## Al₂InSb₃ (No. 9)
HSE results
lattice constant a: 7.697 Å
lattice constant b: 13.34 Å
lattice constant c: 7.696 Å
density: 4.757 g/cm³
mean distance to the nearest neighbour: 2.692 Å
β of the conventional cell: 109.4 °

## Ba2MgRuO6 (Fm-3m), Sn substituting for Mg, 1 in 4
r²SCAN results
remark: not the ground state
lattice constant a: 8.088 Å
mean distance from the doped site to its 6 nearest neighbours: 2.048 Å
change in volume per atom: 1.222 %

## CGe₄Si₁₁ (No. 8)
GGA-PBEsol results
lattice constant a: 16.47 Å
lattice constant b: 3.780 Å
lattice constant c: 12.57 Å

## Co₂FeS₄ (No. 141), copper on the iron site, on 1 of 4 sublattice sites
r²SCAN results
lattice constant a: 6.584 Å
lattice constant c: 9.333 Å
mean distance from the doped site to its 4 nearest neighbours: 2.231 Å
change in volume per atom: 1.583 %

## NaO2Cl (C2/c), Se substituting for Cl, 1 in 6
HSE results
lattice constant a: 6.610 Å
lattice constant b: 6.596 Å
lattice constant c: 6.482 Å
mean distance from the doped site to its 2 nearest neighbours: 1.676 Å
change in volume per atom: 0.989 %

## Fe7Al4Ge6 (Im-3m), Cu substituting for Fe (6-fold site), 1 in 14
r²SCAN results
remark: doubtful
lattice constant a: 7.730 Å
mean distance from the doped site to its 6 nearest neighbours: 2.424 Å
change in volume per atom: 1.360 %

## Bi₂Cs₃K₂Rb (No. 156), barium on the rubidium site, on 1 of 4 sublattice sites
r²SCAN results
lattice constant a: 6.359 Å
lattice constant c: 12.03 Å
mean distance from the doped site to its 11 nearest neighbours: 4.099 Å
change in volume per atom: 0.123 %

## Ga₃NP₂ (No. 146), arsenic on the phosphorus site (site 2 of 2), on 1 of 8 sublattice sites
r²SCAN results
lattice constant a: 6.289 Å
lattice constant c: 17.97 Å
mean distance from the doped site to its 4 nearest neighbours: 2.442 Å
change in volume per atom: 0.874 %

## Pt₆TiV (No. 123), copper on the platinum site (next to 8 Pt and 4 V), on 1 of 24 sublattice sites
r²SCAN results
lattice constant a: 3.911 Å
lattice constant c: 7.784 Å
mean distance from the doped site to its 12 nearest neighbours: 2.743 Å
change in volume per atom: -0.563 %

## Au₃Pd (No. 194)
r²SCAN results
lattice constant a: 5.699 Å
lattice constant c: 4.795 Å

## chalcopyrite magnesium germanium phosphide, tin on the phosphorus site, on 1 of 16 sublattice sites
r²SCAN results
lattice constant a: 5.805 Å
lattice constant c: 10.72 Å
mean distance from the doped site to its 4 nearest neighbours: 2.697 Å
change in volume per atom: 2.382 %

## Cs₄In₂S₅ (No. 2), thallium on the cesium site (4-fold site), on 1 of 16 sublattice sites
HSE results
lattice constant a: 8.058 Å
lattice constant b: 9.822 Å
lattice constant c: 11.17 Å
change in volume per atom: -0.174 %

## F₆FeMgSn (No. 5)
HSE results
lattice constant a: 5.308 Å
lattice constant b: 9.542 Å
lattice constant c: 5.129 Å
density: 4.000 g/cm³
mean distance to the nearest neighbour: 2.023 Å
β of the conventional cell: 90.58 °

## Fe₄TiZn (No. 216), silver on the zinc site, on 1 of 4 sublattice sites
r²SCAN results
remark: doubtful
lattice constant a: 6.796 Å
mean distance from the doped site to its 16 nearest neighbours: 2.883 Å
change in volume per atom: 1.479 %

## Au₅Cu₄ (No. 139)
GGA-PBEsol results
lattice constant a: 8.450 Å
lattice constant c: 3.683 Å
density: 15.65 g/cm³
mean distance to the nearest neighbour: 2.668 Å
mean distance from Cu to its 12 nearest neighbours: 2.732 Å

## S₅Sc₅Si (No. 12)
r²SCAN results
lattice constant a: 11.76 Å
lattice constant b: 5.248 Å
lattice constant c: 7.424 Å

## Sb2SSeTe (C2/m)
r2SCAN+D3(BJ) results
lattice constant a: 19.77 Å
lattice constant b: 4.064 Å
lattice constant c: 7.030 Å
density: 5.698 g/cm³
mean distance to the nearest neighbour: 2.828 Å
β of the conventional cell: 95.72 °

## silver(I) dichromate (No. 12), cobalt on the silver site, on 1 of 6 sublattice sites
r²SCAN results
lattice constant a: 7.281 Å
lattice constant b: 8.946 Å
lattice constant c: 4.805 Å
mean distance from the doped site to its 6 nearest neighbours: 2.023 Å
change in volume per atom: -3.854 %

## ZrV3C4 (R-3m), O substituting for C (next to 6 V), 1 in 16
r²SCAN results
lattice constant a: 3.043 Å
lattice constant c: 29.66 Å
mean distance from the doped site to its 6 nearest neighbours: 2.224 Å
change in volume per atom: 0.321 %

## Pd₅Te (No. 12)
GGA-PBEsol results
lattice constant a: 8.774 Å
lattice constant b: 4.064 Å
lattice constant c: 5.556 Å
density: 11.74 g/cm³
mean distance to the nearest neighbour: 2.735 Å
β of the conventional cell: 109.6 °

## Sb3Se4 (R-3m), P substituting for Se (3-fold site), 1 in 16
r2SCAN+D3(BJ) results
lattice constant a: 4.122 Å
lattice constant c: 38.62 Å
mean distance from the doped site to its 3 nearest neighbours: 2.598 Å
change in volume per atom: -0.139 %

## Br₂Pb₂S (No. 166)
r2SCAN+rVV10 results
lattice constant a: 4.287 Å
lattice constant c: 29.53 Å
density: 6.428 g/cm³
mean distance to the nearest neighbour: 3.009 Å
mean distance from S to its 6 nearest neighbours: 2.997 Å

## CClO₂Pb (No. 12)
HSE results
lattice constant a: 6.043 Å
lattice constant b: 5.987 Å
lattice constant c: 9.622 Å
experiment: a = 5.941, b = 5.871, c = 9.421 Å (powder X-ray diffraction, on the paper's own axes)

## Ir₃Mg₂Ta₂ (No. 166), platinum on the iridium site (11-fold site), on 1 of 12 sublattice sites
r²SCAN results
lattice constant a: 4.432 Å
lattice constant c: 21.80 Å
mean distance from the doped site to its 11 nearest neighbours: 2.828 Å
change in volume per atom: 0.338 %